Computed values

Formula & Space group & System & Method & Volume [Å³ per atom] & observed \\
\hline
Ga5As3Sb2 & R3m & +3.6% biaxial strain in the (11-20) plane & PBEsol & 26.3 & - \\
Tb6Ni2Sn & #71 & - & PBE & 25.7 & - \\
Pb2Zr2N3F3 & #47 & pressure: 10 GPa & r2SCAN+rVV10 & 14.0 & - \\
BaSrHf2O6 & P4/mmm & -3% biaxial strain in the (001) plane & r2SCAN & 13.5 & - \\
rutile TiO2 & - & under biaxial strain of -0.75% in the (001) plane & PBEsol & 10.2 & unstrained TiO2 (P42/mnm): volume 10.39 Å³/atom (diffraction) \\
Ta5NbRu6 & C2/m & at 6 GPa & r2SCAN & 15.5 & - \\
Ba2ZrTiO6 & Fm-3m & -0.8% biaxial strain in the (110) plane & SevenNet-l3i5+D3(BJ) (machine-learned potential) & 13.8 & - \\
Ba2SrTi3O9 & Pm & -2.4% biaxial strain in the (001) plane & MACE-MPA-0+D3(BJ) (machine-learned potential) & 12.6 & - \\
Cd3Se2Te & #156 & - & PBEsol & 30.1 & - \\
In4Ga4P5As3 & #8 & Cm atomic arrangement with 50% mixed pairs & LDA & 23.4 & - \\
CaMgO2 & R-3m & - & SevenNet-0 (machine-learned potential) & 11.9 & - \\
CdF2 & #136 & under biaxial strain of +1.2% in the (001) plane & PET-MAD-S 1.6 (machine-learned potential) & 15.4 & unstrained CdF2 (Fm-3m): volume 13.03 Å³/atom (diffraction) \\
PbCd3Se4 & Cm & -1.2% biaxial strain in the (100) plane & PET-OMat-S+D3(BJ) (machine-learned potential) & 28.3 & - \\
Fe5Co2PtNi2 & #123 & - & PET-OMat-S (machine-learned potential) & 12.0 & - \\
ordered Mg0.875Zn0.125O & #10 & - & r2SCAN & 9.3 & - \\
beta-Si3N4 & - & under biaxial strain of +3.6% in the (0001) plane & PBEsol & 11.1 & unstrained Si3N4 (P63/m): volume 10.40 Å³/atom (295 K, diffraction) \\
Na2ScBiSb & P4/nmm & at 1 GPa & PET-OMAD-S (machine-learned potential) & 28.7 & - \\
CuNiSeTe & R3m & at 12 GPa & AM05 & 15.5 & - \\
HfN & #186 & - & PET-OMat-S (machine-learned potential) & 14.8 & HfN (Fm-3m): volume 11.53 Å³/atom (diffraction) \\
ordered Pt2Sn1.5Si1.5 & #187 & - & PET-MAD-S 1.6 (machine-learned potential) & 18.9 & - \\
WO3 & #63 & - & PBE & 14.4 & WO3 (P21/c): volume 13.22 Å³/atom (diffraction) \\
15R-SiC & #160 & - & GFN1-xTB (tight binding) & 11.3 & SiC (P3m1): volume 10.34 Å³/atom (diffraction) \\
Co3NiCu & #160 & -0.8% uniaxial strain parallel to [0001] & EAM (force field) & 11.2 & - \\
HfTi3O8 & C2/m & +1.5% uniaxial strain along [001] & PET-OMat-S+D3(BJ) (machine-learned potential) & 11.0 & - \\